DFT results

orthorhombic MoCr5AlGa (Pmm2), SL with (m, n) = (1, 1) by TM (remark: doubtful: the cell isn't fully relaxed) -> formation energy -0.04 eV/atom
MnCo3Al2Ga2 (P4/mmm), 4 + 4 superlattice by DFT (PBEsol) -> formation energy -0.41 eV/atom
monoclinic ordered Hg0.5Zn0.25Cd0.25S (Pm), SL with (m, n) = (2, 2) by DFT (PBEsol) -> formation energy -0.43 eV/atom
triclinic ordered SrAgBiSe1.5S1.5 (P-1), SL with (m, n) = (2, 2) by SevenNet-0+D3(BJ) (machine-learned potential) -> formation energy -0.93 eV/atom
tetragonal ordered Mg0.5Cd0.5At2 (I-4), SL with (m, n) = (1, 1) by hybrid DFT (HSE06) -> formation energy -1.12 eV/atom
rhombohedral SrPbBr (R-3m) by SevenNet-l3i5 (machine-learned potential) -> formation energy -1.26 eV/atom
orthorhombic CuAgSc2S4 (P222_1), SL with (m, n) = (2, 2) by DFT (r2SCAN) -> formation energy -1.32 eV/atom
tetragonal LaYPt4Ga4 (P4mm), SL with (m, n) = (1, 1) by AM05 (remark: doubtful: it includes the strain energy of another functional's geometry) -> formation energy -0.94 eV/atom
trigonal Zr3Ti3CN2 (P-31m), SL with (m, n) = (2, 2) by DFT (PBEsol) -> formation energy -1.08 eV/atom
Cu3FeSe2S2 (P-42m), 2 + 2 superlattice by DFT (PBEsol) -> formation energy -0.25 eV/atom
CsCl-type RhAl by hybrid DFT (HSE06) (remark: doubtful: it includes the strain energy of another functional's geometry) -> formation energy -1.37 eV/atom [lab value: formation enthalpy -212.7 kJ/mol (powder, direct synthesis calorimetry)]
tetragonal CrFe2Ru (I-4m2) by DFT (PBEsol) (remark: doubtful) -> formation energy 0.07 eV/atom
cubic Co2GaGe (Fm-3m) by optPBE-vdW -> formation energy -0.12 eV/atom
monoclinic MnFeCo2Si2 (P2_1/c), SL with (m, n) = (2, 2) by PET-OMat-S (machine-learned potential) -> formation energy -0.43 eV/atom
hexagonal Fe2Co2PtNi (P6/mmm), SL with (m, n) = (2, 2) by r2SCAN-L (remark: doubtful: it includes the strain energy of another functional's geometry) -> formation energy 0.03 eV/atom
HfLi2Ag2Hg (Cm) by TM (remark: doubtful: it includes the strain energy of another functional's geometry) -> formation energy 0.02 eV/atom
Sr3CaCu2Sb2 (P-4m2) by MACE-MPA-0 (machine-learned potential) -> formation energy -0.53 eV/atom
orthorhombic Ta4ReWMnCr (Pmm2), SL with (m, n) = (3, 3) by DFT (PBEsol) -> formation energy -0.18 eV/atom
rhombohedral AgInSTe (R3m) by MS-PBEl (remark: doubtful: it includes the strain energy of another functional's geometry) -> formation energy -0.21 eV/atom
tetragonal PtCo4 (I4/m) by SOGGA (remark: doubtful: it includes the strain energy of another functional's geometry) -> formation energy -0.02 eV/atom
monoclinic ordered Hf0.5Zr0.5SnS4 (P2/m), SL with (m, n) = (1, 1) by r2SCAN+rVV10 (remark: doubtful: it includes the strain energy of another functional's geometry) -> formation energy -1.16 eV/atom
rhombohedral WPd2Au (R-3m) by RPA@r2SCAN -> formation energy 0.01 eV/atom
Ba2SrMgSe2S2 (Pm), 3 + 3 superlattice by DFT (r2SCAN) -> formation energy -2.08 eV/atom
Ta3Zn (Pm-3n) by revTPSS (remark: doubtful: it includes the strain energy of another functional's geometry) -> formation energy 0.10 eV/atom
monoclinic ordered KGeAs0.5Sb0.25P0.25 (Cm) by SevenNet-l3i5 (machine-learned potential) -> formation energy -0.30 eV/atom
Ba2AgIrS4 (Amm2), 2 + 2 superlattice by PET-MAD-S 1.6 (machine-learned potential) -> formation energy -1.26 eV/atom
tetragonal NdPt2Ge2 (I4/mmm) by mBEEF -> formation energy -0.91 eV/atom
RhCu4 (I4/m) by DFT (PBEsol) -> formation energy 0.04 eV/atom
monoclinic Sr2FeCuO4 (C2/m), SL with (m, n) = (2, 2) by WC (remark: not the ground state; doubtful: it includes the strain energy of another functional's geometry) -> formation energy -2.06 eV/atom
Ir4GaSn2Pb (P-6m2), 2 + 2 superlattice by PET-OMat-S (machine-learned potential) -> formation energy -0.07 eV/atom
MnPtNi6 (P4/mmm), 2 + 2 superlattice by OFR2 (remark: doubtful: it includes the strain energy of another functional's geometry) -> formation energy -0.10 eV/atom
triclinic YLuNb2O8 (P-1), SL with (m, n) = (2, 2) by DFT (r2SCAN) -> formation energy -3.50 eV/atom